Computed values

| Crystal | Space group | Case | Functional | Remark | Result | experiment |
|---|---|---|---|---|---|---|
| Cs2AlGaC4O12 | P-1 | -2% uniaxial strain along [100] | PET-OMat-S (machine-learned potential) | - | strain energy per atom 2.150 meV per atom; applied uniaxial stress (σ > 0 for tension) -2.468 GPa | - |
| ordered Hf0.5Ti2.5C2 | P3m1, No. 156 | - | OFR2 | - | E_form -0.8 eV/atom | - |
| Mo4NbN4 (molybdenum niobium nitride) | I4/m, No. 87 | - | r²SCAN+SOC | - | E_form -0.5 eV/atom | - |
| NaAg2InCl6 | R3 | - | PBEsol | - | atomic volume 24 Å³ per atom | - |
| KLaHf2O6 | P4/mmm | - | MACE-MPA-0 (machine-learned potential) | - | lowest Γ-point phonon frequency excluding acoustic modes (imaginary reported as negative) -68.72 1/cm | - |
| ordered Al0.5Ga0.5Te | Cm, No. 8 | - | PBEsol0 | - | calculated VBM–CBM gap 2.0 eV | - |
| Rb2MgMnF6 (rubidium magnesium manganese fluoride) | P4/mmm, No. 123 | +1.5% biaxial strain in the (001) plane | r2SCAN | not the ground state | highest spin moment of any atom 4.620 Bohr magnetons; strain energy per atom 2.304 meV per atom; average in-plane stress (tensile positive) 2.039 GPa | - |
| CsAlSe2 (cesium aluminum selenide) | C2/c, No. 15 | - | DD-r²SCANH | - | calculated minimum direct energy gap 4.822 eV | - |
| Ta2O5 (tantalum oxide) | C2/m, No. 12 | - | MN15-L | - | effective mass of electrons 0.69 mₑ | - |
| AlB2-type ZrB2 | P6/mmm | +2% uniaxial strain along [0001] | HSE06 | - | calculated VBM–CBM gap 0.0 eV | - |
| CuHfN2 (copper hafnium nitride) | I41/amd, No. 141 | - | PET-MAD-S 1.6 (machine-learned potential) | - | atomic volume 11 Å³ per atom | - |
| intermetallic Co2Al5 | P63/mmc, No. 194 | +1.6% biaxial strain in the (11-20) plane | r2SCAN | - | atomic volume 14 Å³ per atom | unstrained Co2Al5 (P63/mmc): volume 13.67 Å³/atom (diffraction) |
| CuAlTe2 (copper aluminum telluride) | Pmn21, No. 31 | - | MACE-MPA-0 (machine-learned potential) | - | atomic volume 28 Å³ per atom | - |
| C16Co2F24Se8 | P-1, No. 2 | on the lattice of C16Co2F24S8 | r2SCAN | - | net magnetization 0.0 μB per atom | - |
| LaB6 | Pm-3m | - | HSE06 | - | atomic volume 10 Å³ per atom | volume 10.26 Å³/atom (diffraction) |
| BaBrS | Immm, No. 71 | - | PBEsol | - | E_form -1.9 eV/atom | - |
| Li2HgSiSSe3 | Cm | - | r²SCANh | - | calculated minimum direct energy gap 2.421 eV; median photon energy of the optical transitions 6.473 eV | - |
| intermetallic FeCo3Au3 | Cm, No. 8 | - | MACE-MPA-0 (machine-learned potential) | without LO-TO splitting | highest optical phonon frequency at Γ 207 1/cm | - |
| N2O2Pt | R-3m, No. 166 | - | MACE-MPA-0+D3(BJ) (machine-learned potential) | doubtful: it relaxed to a cell whose proportions differ from the given one's by over 8% | C44 8.39 GPa; Poisson's ratio (Voigt–Reuss–Hill average) 0.267 | - |
| intermetallic Ni8PdAu3 | P-6m2, No. 187 | - | PET-OMat-S (machine-learned potential) | - | lowest Γ-point phonon frequency excluding acoustic modes (imaginary reported as negative) -67.87 1/cm | - |
| Ag2HfSe3 | C2/m | at 3 GPa | HSE06 | - | calculated VBM–CBM gap 1.4 eV | - |
| Au4B (gold boride) | R-3m, No. 166 | - | optB88-vdW | - | electronic DOS in a window of about ±0.2 eV centered on the Fermi energy 0.338 states/eV per atom | - |
| BeCu2GeTe4 | I-4, No. 82 | - | r2SCAN | - | E_form -0.2 eV/atom | - |
| CSe2 | Cmce, No. 64 | - | MS0 | doubtful: it includes the strain energy of another functional's geometry | E_form 0.8 eV/atom | - |
| Co2InAg3Au4 | Amm2 | - | r2SCAN | not the ground state | net magnetization 0.4 μB per atom | - |
| orthorhombic BeN2Si | Pna21, No. 33 | -1.5% biaxial strain in the (010) plane, other dimensions held | r2SCAN | - | effective mass of electrons 0.47 mₑ | - |
| K6Fe2O5 (potassium iron oxide) | Cm, No. 8 | -0.8% uniaxial strain along [001] | r2SCAN | - | net magnetization 0.0 μB per atom | - |
| intermetallic Ni2AgCu5 | C2/m, No. 12 | - | EAM (force field) | - | lowest Γ-point phonon frequency excluding acoustic modes (imaginary reported as negative) 26.45 1/cm | - |
| Ba2SrHf3O9 (barium strontium hafnium oxide) | P4/mmm, No. 123 | at 6 GPa | r2SCAN | - | dilatation ΔV/V -3.110 % | - |
| V2PdSi2 | P4/mbm | - | r2SCAN | - | atomic volume 13 Å³ per atom | - |
| BaLi2O4Si | I-42m, No. 121 | - | MACE-MPA-0 (machine-learned potential) | - | VRH shear modulus G 38.11 GPa; Young's modulus (Voigt–Reuss–Hill average) 98.71 GPa; C11 136.5 GPa; C12 67.42 GPa; C13 51.56 GPa; C33 115.1 GPa | - |
| cubic Cl3CsMn | - | - | LDA+U | - | highest spin moment of any atom 4.507 Bohr magnetons | - |